Task: estimate the AMSET (on r²SCAN's bands) result for LuGaO3 (P63cm).
Answer: μe in the photodiode 155.5 cm²/(V s) and hole drift mobility in the photodiode 6.6 cm²/(V s)

Q: What does r²SCAN+rVV10 give for ZnAlON (Pmc21)?
A: The ρ is 4.63 g/cm³, the formation energy ΔEcp relative to the most competing phases is -3 meV/atom and the cohesion energy is 5.00 eV per atom.

Task: estimate the DFT (r2SCAN) result for orthorhombic NaAgAs (Imm2).
Answer: ρ 5.61 g/cm³, formation energy ΔEcp relative to the most competing phases 43 meV/atom, cohesion energy 2.57 eV per atom and D(EF) 0.18 per eV per atom

Task: estimate the hybrid DFT (HSE06) result for orthorhombic BaCaMgP2 (Cmc21).
Answer: V/N 26 Å³/atom

Task: estimate the DFT (r2SCAN) result for monoclinic Sr5Rh2 (C2/c).
Answer: V/N 34 Å³/atom

Q: What does DFT (r2SCAN) give for SrMgCu10 (Pmmm)?
A: The shear modulus is 43 GPa and the modulus of elasticity in tension is 114 GPa.

Task: estimate the r²SCAN with the coupling to phonons result for monoclinic Ni2PdSi4 (C2/m) (spin-orbit: if heavy).
Answer: γ (r2SCAN, with SOC correction if any) 5.87 mJ/(mol K²)

Task: estimate the Boltzmann equation in r²SCAN result for trigonal MgZnTeSe (P3m1) (temperature: 300).
Answer: κl,avg (300 K, phonon BTE, r2SCAN) 13.28 W/(m·K), smallest principal value of the lattice thermal conductivity tensor at 300 K from the Boltzmann transport equation with r²SCAN 10.92 W/(m·K), ratio of largest to smallest principal lattice thermal conductivity at 300 K from the phonon Boltzmann equation at the r²SCAN level 1.32, mean relative phonon linewidth at 300 K (BTE, r2SCAN) 0.92 % and relative coherence contribution to the lattice thermal conductivity at 300 K (BTE, r2SCAN) 0.27 %

Task: estimate the DFT (r2SCAN) result for monoclinic CuTi2O5 (C2/c).
Answer: bulk modulus B0 171 GPa

Task: estimate the hybrid DFT (HSE06) result for 2H-LiNbS2 (P63/mmc) (temperature: 300).
Answer: κph at 300 K along the most thermally conductive direction, from the BTE at the HSE06 level 20.78 W/(m·K), Tr(κL)/3 of the isotope-pure crystal at 300 K from the phonon Boltzmann equation with HSE06 14.88 W/(m·K), 4-phonon scattering normalised by total scattering for heat-transporting modes at 300 K (phonon Boltzmann equation, HSE06 hybrid DFT) 8.0 %, MFP below which phonons contribute 50% of κ_lat at 300 K (HSE06, BTE) 32.8 nm, κ_lat (a axis, 300 K, HSE06 BTE) 20.78 W/(m·K) and HSE06 phonon thermal conductivity in the b direction at 300 K from Boltzmann transport theory 20.78 W/(m·K)

Q: What does derived from AMSET without the carriers' screening of phonons (r²SCAN's bands fitted to HSE06's, with spin-orbit coupling), and from the phonons' Boltzmann equation (r²SCAN) give for Y2MgSe4 spinel?
A: The peak n-type ZT at 600 K with the lattice thermal conductivity scaled from 300 K is 0.053.

Q: What does r²SCAN+rVV10 give for monoclinic Rb2PO3 (C2/m)?
A: The bulk modulus B0 is 35 GPa.

Task: estimate the r²SCANh result for monoclinic Rb2SbB3O8 (P21/c) (remark: without LO-TO splitting).
Answer: highest-frequency Γ mode without LO–TO splitting 1401 cm⁻¹

Task: estimate the r²SCAN+U result for triclinic MgTa4VO12 (P1).
Answer: r2SCAN+U BTE phonon MFP at 50% thermal conductivity accumulation at 300 K 44.8 nm and relative weight of four-phonon processes in the scattering of heat-conducting phonons at 300 K (r2SCAN+U Boltzmann transport) 5.3 %

Task: estimate the r²SCAN, from the elastic constants result for beta-GaN.
Answer: compressional wave speed in the polycrystal 7.53 km/s, polycrystalline transverse sound velocity 4.29 km/s and θD from the elastic constants Cij 622 K
Measurements on GaN (P63mc) find a longitudinal speed of sound of 7.799 km/s (single crystal, average of measured single-crystal elastic constants) and a transverse speed of sound of 4.444 km/s (single crystal, average of measured single-crystal elastic constants). Measurements on GaN (wurtzite, P63mc) find a Debye temperature of 600 K.

Q: What does r²SCAN+rVV10 give for trigonal PtTe2 (P-3m1)?
A: The r2SCAN BTE mean free path Λ50 at 50% thermal conductivity accumulation at 300 K is 46.1 nm and the four-phonon scattering fraction for heat-carrying modes at 300 K from the Boltzmann transport equation with r2SCAN is 8.1 %.